formula  symmetry  system  theory  remark  result  expt.
KLi2As  R-3m  -  r2SCANh  -  formation energy from the elements -0.73 eV atom⁻¹  -
GaNi3Mg2  No. 194  -  r2SCAN meta-GGA  -  formation energy from the elements -0.33 eV atom⁻¹  -
CuKS  No. 62  -  r2SCAN meta-GGA  -  crystallographic density D_x 2.54 g cm⁻³; formation energy with respect to competing phases -7 meV atom⁻¹; cohesive energy per atom 3.43 eV atom⁻¹  -
SiPN3  No. 9  -  HSE06 hybrid DFT  -  calculated band gap 5.76 eV  -
selenium monosulfide  No. 5  -  r2SCAN+rVV10  the crystal is unstable  exothermicity of the O2 uptake reaction 3.26 eV per molecule  -
YLaPS  No. 109  -  r2SCAN meta-GGA  -  crystallographic density D_x 4.94 g cm⁻³; cohesive energy per atom 5.73 eV atom⁻¹; total density of states (TDOS) at E_F 0.34 per eV per atom  -
Cr6Cu3Na4S12  No. 1  transition: Curie  r2SCAN+rVV10 fit to orders, Monte Carlo  -  Curie temperature from energy mapping 116 K  -
Al2NiFe  No. 225  -  GGA-PBE  -  formation energy from the elements -0.50 eV atom⁻¹  AlFe0.5Ni0.5 (alloy, Pm-3m): formation enthalpy -89 kJ/mol (high-temperature direct synthesis calorimetry)
BeBiCl5  No. 57  -  r2SCAN+rVV10  -  net magnetic moment μ 0.00 μB/atom  -
GdNaSiS4  No. 14  -  r2SCAN meta-GGA  -  formation energy from the elements -1.55 eV atom⁻¹  -
copper vanadium telluride  No. 215  -  GGA-PBE  -  crystallographic density D_x 5.92 g cm⁻³; formation energy with respect to competing phases -88 meV atom⁻¹; cohesive energy per atom 3.44 eV atom⁻¹  -
Al5Fe7Y  No. 44  -  GGA-PBE  -  largest site-resolved magnetic moment 2.22 Bohr magnetons; magnetization 0.80 T; spin polarization ratio at the Fermi energy (absolute value) 28 %; magnetic energy difference ΔE = E_other − E_FM (lowest-energy other order) 39 meV per magnetic atom  -
SnCs2GeI6  No. 87  -  r2SCAN+rVV10  -  formation energy from the elements -0.98 eV atom⁻¹  -
TaNiBa2O6  No. 166  compare: mixture  GGA-PBE  -  V_atom (PBE) 14.24 Å³ per atom; formation energy (DFT-PBE) -2.432 eV atom⁻¹; largest atom-resolved magnetic moment from GGA-PBE 1.60 Bohr magnetons  -
GdIrAgH6  F-43m  -  r2SCAN meta-GGA  -  bulk modulus 78 GPa  -
GaCr6Ge  No. 200  non-spin-polarized  r2SCAN meta-GGA  -  formation energy from the elements 0.11 eV atom⁻¹  -